| Formula | Space group | System | Method | Remark | ε(0) | observed |
|---|---|---|---|---|---|---|
| RbAsS₂ | Cc | (010) biaxial strain, ε = +2% | DFT (r2SCAN) | - | 7.5 | - |
| MgYScHfO6 | R3 | - | DFT (PBEsol) | - | 16.8 | - |
| Cs2La2SSe3 | P3m1 | - | r2SCAN+D3(BJ) | - | 11.6 | - |
| MgZn₂SeTe₂ | P3m1 | - | DFT (PBEsol) | doubtful | 10.6 | - |
| lanthanum yttriate (LaYO₃) | R3̄ | - | DFT (r2SCAN) | - | 18.6 | LaYO3 (Pnma): static permittivity 29 (film, La2O3 and Y2O3 combined 1:1) |
| NaScTi2O6 | R3 | - | DFT (PBEsol) | - | 34.4 | - |
| K₂ThPbSeS₃ | Pm | - | DFT (r2SCAN) | - | 18.2 | - |
| Ca3SbCl3 | Pm-3m | - | DFT (r2SCAN) | - | 17.2 | - |
| cesium beryllium antimonide Cs₄BeSb₂ | R3̄m | in the Cs₄BeAs₂ lattice | DFT (r2SCAN) | - | 7.1 | - |
| lanthanum orthoantimonate (LaSbO₄) | C2/c | in the LaBiO₄ lattice | DFT (r2SCAN) | - | 30.2 | - |
| InGa3P4 | P3m1 | -1.2% biaxial strain in the (10-10) plane | DFT (r2SCAN) | doubtful | 11.3 | - |
| AlGa₃P₂Sb₂ | C2 | (100) biaxial strain, ε = -2% | DFT (PBEsol) | doubtful | 14.8 | - |
| beryllium zinc telluride BeZn₃Te₄ | P4̄3m | (001) biaxial strain, ε_∥ = +3%, ε_⊥ = 0 | DFT (PBEsol) | - | 11.5 | - |
| magnesium zinc sulfide Mg₂Zn₃S₅ | I4̄m2 | in the Mg₂Zn₃Se₅ lattice | DFT (PBEsol) | - | 10.4 | - |
| Cs₂KRbCa₄Sb₄ | I4mm | -1.5% [100] uniaxial strain | DFT (PBEsol) | - | 12.1 | - |
| sinoite (disilicon dinitride oxide) | - | - | DFT (PBEsol) | - | 6.3 | static permittivity 6.1 (orthorhombic, ceramic, sintered with Li2O additive) |
| orthorhombic barium titanium oxide | - | +1.12% [100]/[001] shear strain | DFT (PBEsol) | - | 67.0 | unstrained BaTiO3 (orthorhombic, Amm2): static permittivity 800 (213 to 268 K, approximate, below 1e8 Hz) |
| indium aluminum arsenide InAl₃As₄ | Pmm2 | - | DFT (r2SCAN) | - | 11.2 | - |
| AsInO₃ | Pna2₁ | - | DFT (r2SCAN) | - | 12.3 | - |
| MgSbTe₂Br | C2/m | - | DFT (PBEsol) | - | 25.4 | - |
| gold rhodium sulfide AuRhS₂ | R3̄m | - | DFT (PBEsol) | doubtful | 15.0 | - |
| CaCdSi₂N₄ | I4̄ | - | DFT (PBEsol) | - | 12.8 | - |
| chalcopyrite AGS | - | - | PBEsol+D3(BJ) | doubtful | 9.9 | static permittivity 8.41 (average over crystal directions) |
| scandium indium oxide ScIn₃O₆ | R3 | in the YIn₃O₆ lattice | DFT (r2SCAN) | - | 16.1 | - |
| magnesium selenate (MgSeO₄) | Pmn2₁ | - | DFT (PBEsol) | - | 7.2 | - |
| Na₂YBiTe₃Se | Pm | - | DFT (PBEsol) | - | 22.2 | - |
| Rb₂NbSeCl₅ | I4mm | - | DFT (r2SCAN) | - | 8.3 | - |
| lithium zinc orthophosphate (LiZnPO₄) | I4̄ | +0.5% [100] uniaxial strain | DFT (PBEsol) | - | 5.9 | - |
| tin cadmium telluride SnCd₃Te₄ | I4̄2m | - | DFT (PBEsol) | - | 14.0 | - |
| InSiO₃ | P3̄1m | - | DFT-LDA | - | 8.0 | - |
| magnesium gallium hafnium oxide MgGa₂HfO₆ | R3 | - | DFT (r2SCAN) | - | 15.1 | - |
| magnesium cadmium selenide MgCdSe₂ | Pc | - | DFT (PBEsol) | doubtful | 11.6 | - |